Within GGA-PBE, MgCd3Se4 (Amm2) is found to have a lattice constant a of 4.356 Å, a lattice constant b of 8.699 Å, a lattice constant c of 12.29 Å, a density of 4.833 g/cm³, a mean distance to the nearest neighbour of 2.643 Å and a shortest distance from Cd to its first shell of neighbours of 2.672 Å.

orthorhombic TiZrGe2Si2 (F222) was studied in PET-OMat-S (machine-learned potential), where its lowest optical phonon at the zone centre (negative if imaginary) equals 109.8 cm⁻¹.

Hf2Ti3MoN6 (Cm) was studied in SevenNet-0 (machine-learned potential) (remark: without LO-TO splitting), where its highest zone-center phonon frequency equals 578 cm⁻¹.

hexagonal ZnPt (P63/mmc) was studied in GGA-PBEsol, where its volume equals 16.5 Å³ per atom. Experimentally, ZnPt (P4/mmm) has a volume of 14.40 Å³/atom (diffraction).

Within LDA, γ-TiH (P42/mmc) (external pressure of 7.5 GPa) is found to have a lattice constant a of 2.826 Å, a lattice constant c of 4.496 Å, a density of 4.522 g/cm³, a mean distance to the nearest neighbour of 1.805 Å, a shortest distance from Ti to its first shell of neighbours of 1.805 Å and a longest distance from Ti to its first shell of neighbours of 1.805 Å.

monoclinic LiVO3 (C2/c) (-1.5% uniaxial strain along [001]) was studied in GGA-PBEsol, where its energy relative to the unstrained cell equals 0.727 meV/atom and its uniaxial stress, positive in tension equals -1.222 GPa.

monoclinic FeAg4O3 (Cc) was studied in r²SCAN, where its net magnetic moment equals 0.00 μB per atom.

Within r²SCAN, monoclinic HfMg4SiO8 (C2/m) (external pressure of 4 GPa) is found to have a lattice constant a of 10.23 Å, a lattice constant b of 5.854 Å, a lattice constant c of 5.926 Å, a density of 4.941 g/cm³, a mean distance to the nearest neighbour of 1.884 Å and a shortest distance from Si to its first shell of neighbours of 1.779 Å.